{"compound": "CuMg2GaS4", "space_group": "Pmn21", "system": "temperature: 300", "method": "DFT-r2SCAN", "phonon thermal conductivity along the c axis at room temperature from r2SCAN Boltzmann transport calculations [W/(m K)]": 5.83}
{"compound": "Al2(CN2)C", "space_group": "P-4m2", "system": "temperature: 300", "method": "DFT-r2SCAN", "phonon thermal conductivity along the c axis at room temperature from r2SCAN Boltzmann transport calculations [W/(m K)]": 35.67}
{"compound": "ZnInAsSe", "space_group": "Pmn21", "system": "temperature: 300", "method": "r2SCAN+rVV10", "phonon thermal conductivity along the c axis at room temperature from r2SCAN Boltzmann transport calculations [W/(m K)]": 9.57}
{"compound": "Mg2GaSbO6", "space_group": "R3", "system": "temperature: 300", "method": "DFT-r2SCAN", "phonon thermal conductivity along the c axis at room temperature from r2SCAN Boltzmann transport calculations [W/(m K)]": 10.32}
{"compound": "zinc-blende CdTe", "system": "temperature: 300", "method": "r2SCAN+rVV10", "phonon thermal conductivity along the c axis at room temperature from r2SCAN Boltzmann transport calculations [W/(m K)]": 5.49, "measured": "thermal conductivity = 7.5 W/(m K) (300 K)"}
{"compound": "BaMg2O3", "space_group": "C2/m", "system": "temperature: 300", "method": "DFT-r2SCAN", "phonon thermal conductivity along the c axis at room temperature from r2SCAN Boltzmann transport calculations [W/(m K)]": 4.03}
{"compound": "MgZnTe2", "space_group": "I-42d", "system": "temperature: 300", "method": "r2SCAN+rVV10", "phonon thermal conductivity along the c axis at room temperature from r2SCAN Boltzmann transport calculations [W/(m K)]": 11.84}
{"compound": "Cd5TeS4", "space_group": "I-4", "system": "temperature: 300", "method": "DFT-r2SCAN", "phonon thermal conductivity along the c axis at room temperature from r2SCAN Boltzmann transport calculations [W/(m K)]": 5.06}
{"compound": "In4Se3S", "space_group": "Cm", "system": "temperature: 300", "method": "r2SCAN+rVV10", "phonon thermal conductivity along the c axis at room temperature from r2SCAN Boltzmann transport calculations [W/(m K)]": 9.47}
{"compound": "Al5As3S3", "space_group": "Cm", "system": "temperature: 300, grain: 20", "method": "DFT-r2SCAN", "phonon thermal conductivity along the c axis at room temperature from r2SCAN Boltzmann transport calculations [W/(m K)]": 22.27}
{"compound": "ZnSiAsP", "space_group": "Cc", "system": "temperature: 300", "method": "DFT-r2SCAN", "phonon thermal conductivity along the c axis at room temperature from r2SCAN Boltzmann transport calculations [W/(m K)]": 24.19}
{"compound": "Ge2Te3", "space_group": "C2/m", "system": "temperature: 300", "method": "r2SCAN+rVV10", "phonon thermal conductivity along the c axis at room temperature from r2SCAN Boltzmann transport calculations [W/(m K)]": 0.35}
{"compound": "ZnGa2GeN4", "space_group": "Pmn21", "system": "temperature: 300", "method": "DFT-r2SCAN", "phonon thermal conductivity along the c axis at room temperature from r2SCAN Boltzmann transport calculations [W/(m K)]": 94.85}
{"compound": "Cu3TaTe2Se2", "space_group": "Cmm2", "system": "temperature: 300", "method": "DFT-r2SCAN", "phonon thermal conductivity along the c axis at room temperature from r2SCAN Boltzmann transport calculations [W/(m K)]": 4.03}
{"compound": "CdGaSbS", "space_group": "Pmn21", "system": "temperature: 300", "method": "r2SCAN+rVV10", "phonon thermal conductivity along the c axis at room temperature from r2SCAN Boltzmann transport calculations [W/(m K)]": 9.07}
{"compound": "Ag2MgSiSe4", "space_group": "I-4", "system": "temperature: 300", "method": "DFT-r2SCAN", "phonon thermal conductivity along the c axis at room temperature from r2SCAN Boltzmann transport calculations [W/(m K)]": 0.46}
{"compound": "ZnTaO3", "space_group": "P-31m", "system": "temperature: 300", "method": "DFT-r2SCAN", "phonon thermal conductivity along the c axis at room temperature from r2SCAN Boltzmann transport calculations [W/(m K)]": 0.89, "relative increase in r²SCAN κ_lat at room temperature on removing phonon-isotope scattering [%]": 0.16}
{"compound": "NaSmMo2O8", "space_group": "I-4", "system": "temperature: 300", "method": "DFT-r2SCAN", "phonon thermal conductivity along the c axis at room temperature from r2SCAN Boltzmann transport calculations [W/(m K)]": 2.65}
{"compound": "MgAl2SiN4", "space_group": "Pmn21", "system": "temperature: 300", "method": "DFT-r2SCAN", "phonon thermal conductivity along the c axis at room temperature from r2SCAN Boltzmann transport calculations [W/(m K)]": 105.28}
{"compound": "CuCd2GaTe4", "space_group": "I-4", "system": "temperature: 300", "method": "r2SCAN+rVV10", "phonon thermal conductivity along the c axis at room temperature from r2SCAN Boltzmann transport calculations [W/(m K)]": 4.33}
{"compound": "PbSnS2", "space_group": "P21/m", "system": "temperature: 300", "method": "r2SCAN+rVV10", "phonon thermal conductivity along the c axis at room temperature from r2SCAN Boltzmann transport calculations [W/(m K)]": 1.70, "measured": "PbSnS2 (alloy, Pnma): thermal conductivity = 0.4 W/(m K) (95% dense, 295 K, laser flash)"}
{"compound": "BiScTe3", "space_group": "P2/m", "system": "temperature: 300", "method": "r2SCAN+rVV10", "phonon thermal conductivity along the c axis at room temperature from r2SCAN Boltzmann transport calculations [W/(m K)]": 0.91}
{"compound": "Be4Te3Se", "space_group": "I-42m", "system": "temperature: 300", "method": "r2SCAN+rVV10", "phonon thermal conductivity along the c axis at room temperature from r2SCAN Boltzmann transport calculations [W/(m K)]": 39.99}
{"compound": "trigonal Y2O2S", "system": "temperature: 300", "method": "DFT-r2SCAN", "phonon thermal conductivity along the c axis at room temperature from r2SCAN Boltzmann transport calculations [W/(m K)]": 12.55}